{"compound": "Co3Al", "space_group": "P-3m1", "method": "GGA-PBE", "enthalpy of formation [eV per atom]": -0.07}
{"compound": "Ir3Se8", "space_group": "R-3", "method": "GGA-PBE", "atomic volume [A^3/atom]": 20.3}
{"compound": "GeBiSbTe₄", "space_group": "R-3m, rhombohedral", "system": "under uniaxial strain of +2% in the [1-100] direction, other dimensions fixed", "method": "HSE03", "computed energy gap [eV]": 0.59, "experiment": "unstrained GeBiSbTe4 (trigonal, R-3m): band gap = 0.2 eV"}
{"compound": "half-Heusler LuNiBi", "space_group": "F-43m", "method": "GGA-PBE", "atomic volume [A^3/atom]": 22.0}
{"compound": "HfMoTiO₆", "space_group": "P3m1, trigonal", "method": "PW91", "total magnetic moment per atom [μB/atom]": 0.22}
{"compound": "AgAl₅Se₈", "space_group": "F-43m, cubic", "system": "biaxially strained by -1.5% in the (001) plane", "method": "GGA-PBE", "atomic volume [A^3/atom]": 22.3}
{"compound": "SrHfRu₂Ge₂", "space_group": "Pmn2₁, orthorhombic", "system": "uniaxial strain ε = +1% along [010]", "method": "PET-OMAD-S (machine-learned potential)", "atomic volume [A^3/atom]": 18.4}
{"compound": "HfZrGeSiO₈", "space_group": "I-4, tetragonal", "system": "biaxially strained by +0.8% in the (001) plane", "method": "HSE06@PBE", "computed energy gap [eV]": 6.03}
{"compound": "HfZrCrN₃", "space_group": "P3m1, trigonal", "method": "MACE-MPA-0 (machine-learned potential)", "single-crystal elastic constant C44 [GPa]": 112.5, "VRH Poisson's ratio": 0.291, "longitudinal sound speed in the polycrystalline material [km/s]": 6.360, "polycrystalline transverse sound velocity [km/s]": 3.451, "Debye temperature derived from elastic moduli [K]": 520.4}
{"compound": "Bi₂RuFeO₆", "space_group": "Pmm2, orthorhombic", "method": "GGA-PBEsol", "remark": "doubtful", "D(E) averaged from about 0.2 eV below to about 0.2 eV above EF [states/eV per atom]": 0.378, "electron spin polarization in an energy window around EF [%]": -58.17, "maximum spin magnetic moment on a single atom [μB]": 3.521}
{"compound": "CsTlPb₂F₆", "space_group": "R3, rhombohedral", "method": "GGA-PBE", "harmonic mean of the directional hole effective masses [m_0]": 0.695}
{"compound": "wurtzite InSb", "space_group": "P6₃mc, hexagonal", "method": "GGA-PBE", "remark": "without LO-TO splitting", "maximum zone-center phonon frequency (no LO-TO splitting) [cm^-1]": 166, "experiment": "InSb (F-43m): highest zone-centre phonon = 179.5 cm⁻¹ (300 K, THz-TDS and far-FTIR reflectivity)"}
{"compound": "Hf₅ZrN₆", "space_group": "P-6m2, hexagonal", "system": "under 16 GPa pressure", "method": "AM05", "D(E) averaged from about 0.4 eV below to about 0.4 eV above EF [states/eV per atom]": 0.229}
{"compound": "SrZrO3", "space_group": "P4mm", "method": "GGA-PBE", "computed direct band gap [eV]": 3.685}
{"compound": "PbAl₂SiO₆", "space_group": "P-3m1, trigonal", "method": "PBE+D3(BJ)", "unit-cell parameter a [angstrom]": 3.006, "c-axis length [angstrom]": 14.77, "volumetric mass density [g/cc]": 5.536, "mean nearest-neighbour (NN) spacing [angstrom]": 1.872}
{"compound": "Au₉Ag₂PdIn₃", "space_group": "P3m1, trigonal", "method": "GGA-PBEsol", "D(E) averaged from about 0.4 eV below to about 0.4 eV above EF [states/eV per atom]": 0.343}